First-principles data

hexagonal close-packed ruthenium metal, uniaxial strain ∥ [1-100]: -1% by MS-PBEl → cell volume per atom 13.4 Å³ per atom; vs experiment: unstrained Ru (P63/mmc): volume = 13.57 Å³/atom (diffraction)
Pb7Si (R3m, No. 160) by r2SCAN+SOC → cell volume per atom 39.1 Å³ per atom
w-BN (P63mc) by GGA-PBEsol → cell volume per atom 5.9 Å³ per atom; vs experiment: BN (F-43m): volume = 5.91 Å³/atom (diffraction)
RhSrO6I (P312, No. 149) by r2SCAN+rVV10 → cell volume per atom 13.9 Å³ per atom
WTaN2 (Cmc2_1, No. 36) by PET-OMAD-S (machine-learned potential) → cell volume per atom 10.4 Å³ per atom
SnS3 (P4/mmm, No. 123) by r²SCAN → cell volume per atom 20.6 Å³ per atom
ZrTiPd (P4/nmm) by r2SCAN-L → cell volume per atom 18.1 Å³ per atom
ZnPtHf4 (Cmmm, No. 65) by r2SCAN+SOC → cell volume per atom 19.4 Å³ per atom